DFT results

Sn$_3$P$_2$Se$_6$ in P$\bar{3}$ was studied in r2SCAN, where its heat of formation equals -0.21 eV per atom.
Within r2SCAN, MnRu3 in Pmmn (-1.2% biaxial strain in the (001) plane) is found to have a cell volume per atom of 12.6 Å3/atom.
Within SevenNet-l3i5 (machine-learned potential), Ru$_5$Pt$_4$ in I4/mmm (+3% uniaxial deformation along [110], cell otherwise fixed) is found to have a strain energy per atom of 13.32 meV/atom and an applied uniaxial stress (σ > 0 for tension) of 9.240 GPa.
Sc$_2$OS$_2$ in P4/nmm (+3.6% (001) biaxial strain) was studied in r2SCAN, where its lattice strain perpendicular to the (001) planes equals -2.105 %.
Within r2SCAN, CuFeBr$_2$I$_2$ in P1 (+2% (010) biaxial strain) (remark: doubtful) is found to have a hole eff. mass (directional harmonic avg.) of 1.813 mₑ.
ScRhIn$_5$ in P4/mmm was studied in r2SCAN, where its heat of formation equals -0.46 eV per atom.
Within r2SCAN, IrPt$_3$ in Pm$\bar{3}$m is found to have a cell volume per atom of 15.1 Å3/atom.
Within HSE06, InBiSe2 in R3m (R3m order with 55% unlike pairs) is found to have a theoretical band gap of 0.58 eV.
TaCo in Cmcm was studied in OFR2, where its cell volume per atom equals 13.9 Å3/atom.
Within SevenNet-0 (machine-learned potential), Cu$_8$Ag$_3$ in C2/m is found to have a minimum optical phonon frequency ω$_{min}$ at the Γ point (imaginary modes negative) of 57.89 1/cm.
BaNb$_7$O$_9$ in P4/mmm was studied in PBEsol, where its heat of formation equals -2.39 eV per atom.
Cu$_3$SbSe$_4$ in Amm2 was studied in PET-OMat-S (machine-learned potential), where its cell volume per atom equals 22.4 Å3/atom. In the lab, Cu3SbSe4 (I-42m) shows a volume of 22.59 Å³/atom (diffraction).
Within BEEF-vdW, Ru$_3$Rh$_2$Co$_2$ in R$\bar{3}$m (remark: doubtful: it includes the strain energy of another functional's geometry) is found to have a heat of formation of 0.15 eV per atom.
Within r2SCAN, Ag$_2$Cu$_2$Al in Imm2 is found to have a cell volume per atom of 14.4 Å3/atom.
NbO2 in I41/amd was studied in AM05, where its theoretical band gap equals 0.00 eV. Experimentally, NbO2 (I41/a) has a band gap of 0.88 eV.
Within SCAN, M'-type LuTaO$_4$ is found to have a m$_e$* of 1.97 mₑ.